Computed values

Calculations on tetragonal TiAu2 (space group I4/mmm) with r2SCAN meta-GGA yield a magnetic moment per atom of 0.0 Bohr magnetons per atom.
Calculations on orthorhombic FeVO3 (space group Pna21) with r²SCAN+U yield a calculated minimum direct energy gap of 1.07 eV.
With r2SCAN meta-GGA, we obtain for In2AsP (space group P-4m2) a magnetic moment per atom of 0.0 Bohr magnetons per atom.
Calculations on rhombohedral Y2Rh5B2 (space group R-3m) (treated as non-magnetic) with r2SCAN meta-GGA yield an enthalpy of formation of -0.8 eV/atom.
With r2SCAN meta-GGA, we obtain for rhombohedral ThPt5Sb (space group R-3m) a density of 16.92 g/cm³, a cohesion energy of 6.07 eV/atom and a density of states at the Fermi level of 0.17 per eV per atom.
With r2SCAN meta-GGA, we obtain for tetragonal MgZnPo2 (space group P-4m2) a density of 6.16 g/cm³, a ΔE vs. competing phases of 19 meV atom⁻¹ and a cohesion energy of 2.41 eV/atom.
With GGA-PBE, we obtain for DyMg7 (space group Pmmn) a density of 2.88 g/cm³, a ΔE vs. competing phases of 0 meV atom⁻¹ and a density of states at the Fermi level of 0.48 per eV per atom.
With HSE06 hybrid DFT, we obtain for Li2US3 (space group C2/m) (remark: the magnetic order is undecided) a magnetic moment per atom of 0.3 Bohr magnetons per atom.
Calculations on Fe8Ge3O16 (space group P1) with r²SCAN+U yield a largest atomic magnetic moment of 3.97 μB, a magnetic polarization J of 1.04 T and a lowest energy among non-FM spin configurations, referenced to FM of -80.9 meV per magnetic atom.
Calculations on orthorhombic LuSI (space group Pmmn) with r²SCANh yield a calculated bandgap of 3.6 eV.
Calculations on rhombohedral FeCrF6 (space group R-3) (start: HSE06) with G0W0@HSE06 yield a HSE06+G0W0 band gap of 6.01 eV, a smallest same-spin direct gap from G0W0 on top of HSE06 of 6.01 eV, a CBM exchange splitting (G0W0, HSE06 starting point) of 2.38 eV and a splitting between majority- and minority-spin valence band edges in HSE06-based G0W0 of 1.68 eV.
Calculations on trigonal K2LiRhBr6 (space group P-3m1) with r²SCAN+rVV10 yield a magnetic moment per atom of 0.0 Bohr magnetons per atom.
With r²SCAN+rVV10, we obtain for Ce3TiBi5 (space group P63/mcm) a density of 9.75 g/cm³, a ΔE vs. competing phases of -27 meV atom⁻¹, a cohesion energy of 4.27 eV/atom and a density of states at the Fermi level of 0.48 per eV per atom.
Calculations on orthorhombic Zr7Ni2Te2 (space group Imm2) with r2SCAN meta-GGA yield a density of 7.18 g/cm³, a ΔE vs. competing phases of 66 meV atom⁻¹, a cohesion energy of 5.43 eV/atom and a density of states at the Fermi level of 0.85 per eV per atom.
Calculations on tetragonal Re3S2I2Br3 (space group I4) with GGA-PBE yield a calculated bandgap of 1.6 eV.
With r²SCANh, we obtain for cubic MgCdSn (space group F-43m) a magnetic moment per atom of 0.0 Bohr magnetons per atom.
With r2SCAN meta-GGA, we obtain for monoclinic V6Ge2C (space group C2/m) a modulus of rigidity of 95 GPa and a modulus of elasticity of 246 GPa.
With PBE0, we obtain for rhombohedral La2ZnSiO6 (space group R-3) a magnetic moment per atom of 0.0 Bohr magnetons per atom.
Calculations on BaMgGe (space group P-6m2) with r2SCAN meta-GGA yield a density of 4.15 g/cm³, a cohesion energy of 3.06 eV/atom and a density of states at the Fermi level of 0.02 per eV per atom. Experimentally, BaMgGe (anti-PbFCl type, P4/nmm) has a density of 4.54 g/cm³ (directly measured density).
Calculations on trigonal Ba3Ga4Ge2H4 (space group P3m1) with r2SCAN meta-GGA yield a density of 5.38 g/cm³, a ΔE vs. competing phases of 8 meV atom⁻¹ and a density of states at the Fermi level of 0.02 per eV per atom.
Calculations on K2MnP (space group P4/nmm) with r2SCAN meta-GGA yield a density of 1.77 g/cm³, a ΔE vs. competing phases of 40 meV atom⁻¹, a cohesion energy of 2.56 eV/atom and a density of states at the Fermi level of 0.42 per eV per atom.
With r2SCAN meta-GGA, we obtain for cubic Ni3ZnN (space group Pm-3m) a density of 8.21 g/cm³, a ΔE vs. competing phases of -8 meV atom⁻¹, a cohesion energy of 4.22 eV/atom and a density of states at the Fermi level of 0.48 per eV per atom.
Calculations on triclinic Cs4K2Ni2O7 (space group P-1) with r²SCAN+rVV10 yield a density of 4.52 g/cm³, a ΔE vs. competing phases of 44 meV atom⁻¹ and a cohesion energy of 3.62 eV/atom.
Calculations on tetragonal ScRh2Cu5Zn2 (space group P4/mmm) with r2SCAN meta-GGA yield a modulus of rigidity of 55 GPa and a modulus of elasticity of 147 GPa.
Calculations on trigonal SbTeBr (space group P3m1) with r²SCAN+rVV10 yield a mean atomic volume of 33 Å3/atom.
With r2SCAN meta-GGA, we obtain for antifluorite disodium selenide (treated as non-magnetic) a mean atomic volume of 26 Å3/atom. Experimentally, Na2Se (Fm-3m) has a volume of 26.31 Å³/atom (diffraction).
Calculations on cubic BaCo2F6 (space group Fm-3m) with r²SCAN+U yield a mean atomic volume of 15 Å3/atom.
Calculations on monoclinic Li3BeO(PO4) (space group P21) with r2SCAN meta-GGA yield a calculated bandgap of 6.3 eV.
Calculations on tetragonal CsMnBi (space group P4/nmm) with r2SCAN meta-GGA yield a density of 6.01 g/cm³, a ΔE vs. competing phases of -35 meV atom⁻¹ and a cohesion energy of 2.46 eV/atom.
Calculations on monoclinic Mn3Fe2O8 (space group C2/m) with PBE+U yield a mean atomic volume of 12 Å3/atom.
Calculations on monoclinic Lu2MnCrO7 (space group C2) with r²SCAN+U yield a mean atomic volume of 11 Å3/atom.
With r2SCAN meta-GGA, we obtain for monoclinic Na3NiSbO5 (space group C2/m) a mean atomic volume of 11 Å3/atom.